r2SCAN meta-GGA predicts that a neutral O vacancy (site 5 of 5) in K2N2O5 (space group P1) (54-atom cell) (remark: doubtful) has a largest spin moment on one atom of 0.668 μB.

DFT-LDA predicts that chalcopyrite ZnGeP2 has a volume of 19.2 Å³/atom. Measurements on ZnGeP2 (I-42d) find a volume of 20.05 Å³/atom (diffraction).

DFT (PBEsol) predicts that PtAu2 (space group P-3m1) has a formation energy of 0.01 eV/atom.

DFT (PBEsol) predicts that Np (space group P4/nmm) has a density of states within about 0.2 eV of the Fermi level of 2.077 states/eV per atom.